First-principles data

According to DFT-HSE06, Ag₂RaSiS₄ (I222) has a mean atomic volume of 24.2 Å3/atom.

According to DFT-PBEsol, L12 TiPd3 (Pm-3m) (-1.2% uniaxial strain along [111]) has a mean atomic volume of 14.4 Å3/atom. When unstrained TiPd3 (Pm-3m) is measured, the volume is 13.94 Å³/atom (diffraction).

At the r2SCAN+D3(BJ) level, C₄H₅NO₄S (P-1) (+1.5% biaxial strain in the (001) plane) shows a mean atomic volume of 10.0 Å3/atom. Experiment gives unstrained C4H5NO4S (P-1) a volume of 10.29 Å³/atom (150 K, diffraction).

According to DFT-r2SCAN, Sn₂In₅ (C2/m) (+1% uniaxial strain along [100]) has a mean atomic volume of 26.8 Å3/atom.